crystal & space group & functional & remark & result & measured \\
\hline
Ti₂V₂Si₃Ni & Pm & r²SCAN & - & density of states N(E) averaged over approximately EF ± 0.2 eV 0.682 states/eV per atom & - \\
L10 FeNi & P4/mmm & PBEsol & - & a 2.474 Å; unit-cell parameter c 3.526 Å; crystallographic density Dx 8.815 g/cc; mean distance to the closest neighbouring atom 2.474 Å & a = 2.533, c = 3.582 Å (tetrataenite, X-ray diffraction); FeNi (tetrataenite, P4/mmm): density 8.28 g/cm³ \\
InS & C2/m & AM05 & - & computed E_gap 0.72 eV & InS (orthorhombic, Pnnm): band gap 1.9 eV \\
GeSi3 & C2/m & GFN1-xTB (tight binding) & without LO-TO splitting & highest optical phonon frequency at Γ 442 cm⁻¹ & Si0.75Ge0.25 (diamond-type random alloy, Fd-3m): highest zone-centre phonon 502 cm⁻¹ (film, 300 K, Raman scattering) \\